First-principles data

crystal, space group, system, theory, volume [A^3/atom], lab value
chromium nickel oxide CrNiO3, R-3, -, PBE+U, 10.0, -
GeO4Zr, I41/a, -1.2% biaxial strain in the (110) plane, rigid-ion Morse (force field), 10.4, unstrained GeO4Zr (I41/a): volume = 10.41 Å³/atom (diffraction)
wurtzite GeSi, -, -2.25% uniaxial strain along [1-100], Tersoff (force field), 21.0, -
Mn2IrPd intermetallic, C2/m, -, DFT (PBEsol), 13.4, -